{"formula": "Ga7CCl12", "sg": "R-3", "case": "at 8 GPa", "xc": "DFT (PBE)", "ΔV/V_0 [%]": -15.91}
{"formula": "Al2NP", "sg": "No. 156", "xc": "PET-OMat-S (machine-learned potential)", "stiffness matrix element C44 [GPa]": 53.13, "ν (Hill average)": 0.278, "empirical-model Hv [GPa]": 8.882, "speed of sound (longitudinal, polycrystalline) [km/s]": 8.426, "aggregate shear-wave velocity V_S [km/s]": 4.673, "Θ_D (elastic) [K]": 624.9}
{"formula": "ordered Hg0.5Zn0.5Se", "sg": "No. 156", "case": "sheared by +4.5% between the [11-20] and [1-100] axes", "xc": "Stillinger-Weber (force field)", "ΔE vs. the undeformed cell [meV atom⁻¹]": 4.210, "shear stress component [GPa]": 1.157}
{"formula": "Li2NbBiO6", "sg": "No. 146", "xc": "PW91", "computed E_g (direct) [eV]": 1.690}
{"formula": "α-GeSe", "case": "uniaxial strain ε = +1.5% along [001]", "xc": "DFT-LDA", "remark": "doubtful: it relaxed to a cell whose proportions differ from the given one's by over 8%", "CBM effective mass [m0]": 0.20}
{"formula": "GaSb", "xc": "DFT-LDA", "G_VRH [GPa]": 34.45, "Young's modulus (Voigt–Reuss–Hill average) [GPa]": 85.65, "stiffness matrix element C11 [GPa]": 88.18, "stiffness matrix element C12 [GPa]": 39.27, "stiffness matrix element C44 [GPa]": 43.34, "ν (Hill average)": 0.243, "expt.": "shear modulus = 35.4 GPa (zincblende, isotropic polycrystal average), Young's modulus = 76 GPa (cubic, 298 K), C11 = 88.5 GPa (cubic, 298 K), C12 = 40.4 GPa (cubic, 298 K), C44 = 43.22 GPa (zinc blende, single crystal, 296 K, ultrasound), Poisson's ratio = 0.248 (isotropic average of measured elastic constants)"}
{"formula": "Hg3NF3", "sg": "No. 221", "xc": "DFT-LDA", "remark": "doubtful; without LO-TO splitting", "highest phonon wavenumber at q = 0 (without LO–TO splitting) [cm-1]": 333}
{"formula": "Ga3AlAs4", "sg": "Cm", "case": "+1% biaxial strain in the (001) plane, other dimensions held", "xc": "DFT (PBEsol)", "computed E_g [eV]": 0.51, "expt.": "Ga0.75Al0.25As (alloy, F-43m): band gap = 1.81 eV (film, 300 K, direct, reflectivity)"}
{"formula": "BaPbZr2O6", "sg": "No. 25", "xc": "HSE06 hybrid DFT", "computed E_g (direct) [eV]": 4.907}
{"formula": "GaAlN2O8", "sg": "C2", "xc": "SevenNet-0 (machine-learned potential)", "volume per atom [Å^3/atom]": 11.2}
{"formula": "ordered Sn0.5Si0.5O2", "sg": "No. 113", "xc": "mBJ", "computed E_g (direct) [eV]": 3.184}
{"formula": "In3Al2P5", "sg": "I-4m2", "case": "+2% biaxial strain in the (001) plane", "xc": "HSE03", "computed E_g [eV]": 1.81, "expt.": "In3Al2P5 (alloy, P63mc): band gap = 2.23 eV (nanostructure, 300 K, photoluminescence)"}
{"formula": "YLi2B2C", "sg": "No. 139", "xc": "DFT (PBEsol)", "ΔE_f [eV/atom]": -0.18}
{"formula": "Ga3AlP3As", "sg": "No. 38", "case": "uniaxial strain ε = +1.2% along [100]", "xc": "DFT (PBE)", "longest P–neighbour distance in the first coordination sphere [angstrom]": 2.419, "average transverse strain [%]": -0.265}
{"formula": "CsCaBr2I", "sg": "Pmma", "xc": "MACE-MPA-0 (machine-learned potential)", "volume per atom [Å^3/atom]": 41.6}
{"formula": "MgZnTe2", "sg": "P3m1", "xc": "DFT (PBE)", "ΔE_f [eV/atom]": -0.65}
{"formula": "SnReS2Se2", "sg": "No. 8", "xc": "rVV10", "volume per atom [Å^3/atom]": 23.5}
{"formula": "PbSi5C3Ge3", "sg": "P3m1", "xc": "PET-MAD-S 1.6 (machine-learned potential)", "ΔE_f [eV/atom]": 0.21}
{"formula": "W3SnS7Se", "sg": "P3m1", "case": "on the lattice of W3VS7Se", "xc": "DFT-LDA", "computed E_g [eV]": 0.00}
{"formula": "HfZrSn2S8", "sg": "C2/m", "case": "+1% uniaxial strain along [010], other dimensions held", "xc": "DFT (PBE)", "remark": "doubtful: the gap is so narrow that the bands may be inverted", "reciprocal of the direction-averaged inverse hole effective mass [m0]": 0.363}
{"formula": "Sn3GeSi2N8", "sg": "No. 6", "case": "+1.5% isotropic strain within the (001) plane", "xc": "DFT (PBE)", "longest Sn–neighbour distance in the first coordination sphere [angstrom]": 2.097, "strain perpendicular to the (001) plane [%]": -1.230}
{"formula": "TlGaPAs", "sg": "No. 25", "xc": "DFT (PBE)", "remark": "without LO-TO splitting", "highest phonon wavenumber at q = 0 (without LO–TO splitting) [cm-1]": 291}
{"formula": "TiV3O8", "sg": "No. 8", "case": "under biaxial strain of -3.6% in the (001) plane, other dimensions fixed", "xc": "r2SCAN meta-GGA", "mean distance to the closest neighbouring atom [angstrom]": 1.778, "shortest V nearest-neighbour distance [angstrom]": 1.663, "longest V–neighbour distance in the first coordination sphere [angstrom]": 2.033}
{"formula": "In3PAs2", "sg": "No. 44", "xc": "GFN1-xTB (tight binding)", "volume per atom [Å^3/atom]": 27.5}
{"formula": "LiO4I", "sg": "No. 88", "xc": "r2SCAN meta-GGA", "remark": "doubtful", "reciprocal of the direction-averaged inverse hole effective mass [m0]": 2.721}
{"formula": "Li2RhGa", "sg": "No. 216", "case": "-3% isotropic strain within the (001) plane", "xc": "DFT-LDA", "density of electronic states g(E) within roughly 0.2 eV on either side of the Fermi level [states/eV per atom]": 0.322, "average electron speed at the Fermi level [10⁵ m/s]": 7.667}
{"formula": "ilmenite-type LiNbO3", "sg": "R-3", "xc": "GLLB-SC", "computed E_g (direct) [eV]": 6.509, "expt.": "LiNbO3 (R3c): smallest direct gap = 4.0 eV (single crystal, 298 K, direct transition)"}
{"formula": "AlCu", "sg": "No. 123", "xc": "WC", "density of electronic states g(E) within roughly 0.2 eV on either side of the Fermi level [states/eV per atom]": 0.321}
{"formula": "ZrTa7Si8", "sg": "Pmmm", "xc": "DFT (PBEsol)", "volume per atom [Å^3/atom]": 15.7}
{"formula": "MgNiCr4O8", "sg": "No. 216", "xc": "rSCAN", "maximum local spin moment [μ_B]": 2.889}
{"formula": "SnTiO4", "sg": "No. 164", "xc": "DFT (PBEsol)", "volume per atom [Å^3/atom]": 26.4}
{"formula": "ordered Ga0.8In0.2N", "sg": "No. 166", "case": "-1% isotropic strain within the (0001) plane", "xc": "GFN1-xTB (tight binding)", "ΔE vs. the undeformed cell [meV atom⁻¹]": 1.589, "mean in-plane stress (negative in compression) [GPa]": -2.266}